AgInNb2O7 in I-4m2, at a pressure of 2.5 GPa by GGA-PBE → volume 14.4 Å³/atom
BaPb2Bi2 in P-3m1 by GGA-PBE → bulk modulus 23 GPa
Pb2FeBiO6 in Fm-3m, at a pressure of 5 GPa by GGA-PBEsol (remark: not the ground state) → density of states within about 0.2 eV of the Fermi level 0.248 states/eV per atom, spin polarisation near the Fermi level -78.39 %, largest spin moment on one atom 2.286 μB
Al5B2N7 in R3m by r²SCAN → calculated band gap 3.59 eV
Cu3Mn in Pmmm, (001) biaxial strain, ε = -3% by PET-OMat-S (machine-learned potential) (remark: doubtful: it relaxed to a cell whose proportions differ from the given one's by over 8%) → energy relative to the unstrained cell 10.86 meV/atom, mean in-plane stress, positive in tension -4.573 GPa
2H-CuGaO2, (0001) biaxial strain, ε = +0.8% by MACE-MPA-0+D3(BJ) (machine-learned potential) → energy relative to the unstrained cell 1.074 meV/atom, mean in-plane stress, positive in tension 1.891 GPa
FePtPd2 in Fm-3m by r²SCAN → density of states within about 0.2 eV of the Fermi level 0.682 states/eV per atom, mean Fermi velocity 3.369 10⁵ m/s, spin polarisation near the Fermi level -37.24 %, largest spin moment on one atom 3.498 μB
alpha′-NaV2O5 by r²SCAN → calculated band gap 0.53 eV; vs measured: optical gap 0.9 eV (single crystal, 300 K, ellipsometry)
ZrVS2Se2 in Pm, +1% uniaxial strain along [001] by DFT-LDA → net moment 0.14 μB/atom
TaMoN2 in P63/mmc, +1.5% biaxial strain in the (10-10) plane, other dimensions held by r²SCAN → mean distance to the nearest neighbour 2.212 Å, shortest distance from Mo to its first shell of neighbours 2.243 Å, longest distance from Mo to its first shell of neighbours 2.251 Å
MgBi2O5 in Cmcm, at a pressure of 3 GPa by GGA-PBEsol → longest distance from O to its first shell of neighbours 2.465 Å, change in volume -2.806 %
Fe2Co3Pd3 in P-4m2 by LAK → density of states within about 0.2 eV of the Fermi level 0.488 states/eV per atom, spin polarisation near the Fermi level -54.94 %, largest spin moment on one atom 3.318 μB
PbHgTe2 in P3m1 by DFT-LDA → calculated band gap 0.23 eV
TiGe2O6 in C222 by r²SCAN → volume 17.9 Å³/atom
Ag3InGa2C3 in P-62m by PET-MAD-S 1.6 (machine-learned potential) → elastic constant C44 25.57 GPa, Poisson's ratio (Hill average) 0.299, longitudinal speed of sound in a polycrystal 4.968 km/s, transverse speed of sound in a polycrystal 2.662 km/s, elastic Debye temperature 350.4 K
Co2Au in I4/mmm by DFT-LDA → net moment 1.11 μB/atom
TiSi2C3 in Cmc21 by GGA-PBEsol → transverse speed of sound in a polycrystal 5.193 km/s, elastic Debye temperature 774.2 K
As4Se3S3, two-dimensional structure, +2% uniaxial strain along the shortest lattice vector by HSE → calculated band gap 2.93 eV
ZrWGa6 in C2/m, (010) biaxial strain, ε = +2% by MACE-MPA-0 (machine-learned potential) → energy relative to the unstrained cell 5.675 meV/atom, mean in-plane stress, positive in tension 2.720 GPa
Ga5AlAs6 in Cm, -1% biaxial strain in the (001) plane by GFN1-xTB (tight binding) → volume 23.3 Å³/atom
HfZr3C2N2 in Cm, (001) biaxial strain, ε = -4.5% by DFT-LDA → lattice constant a 10.24 Å, lattice constant b 3.087 Å, lattice constant c 5.755 Å, density 9.363 g/cm³, mean distance to the nearest neighbour 2.199 Å, shortest distance from C to its first shell of neighbours 2.188 Å
wurtzite GaP in P63mc by GGA-PBEsol → volume 20.6 Å³/atom; vs measured: GaP (F-43m): volume 20.24 Å³/atom (diffraction)
SnSi2Ge3 in I-4m2 by HSE → calculated smallest direct gap 0.842 eV
Sr2ZrRuO6 in P4/mbm by MACE-MPA-0 (machine-learned potential) → volume 13.5 Å³/atom
RuNi in P3m1 by PET-OMat-S (machine-learned potential) → energy of formation 0.15 eV/atom
SnGeSe2, two-dimensional structure by GGA-PBEsol (remark: doubtful: it includes the strain energy of another functional's geometry) → energy of formation -0.24 eV/atom
HfZrTi2O8 in Pm, -1% uniaxial strain parallel to [001] by GGA-PBEsol (remark: doubtful) → hole mass (harmonic mean over directions) 2.646 m_e
rock-salt LuBi in Fm-3m by GGA-PBEsol → volume 28.9 Å³/atom
Ni3As4O14 in P-1 by PBE+U → lattice constant a 5.005 Å, lattice constant b 7.477 Å, lattice constant c 8.210 Å
TiAl3O6 in R3, (0001) biaxial strain, ε = +2.25% by GGA-PBEsol → volume 9.4 Å³/atom
SnMoTeO8 in P3m1 by PBE+D3(BJ) (remark: doubtful) → calculated smallest direct gap 1.536 eV
AlB5N6 in P3m1 by GGA-PBE → volume 6.7 Å³/atom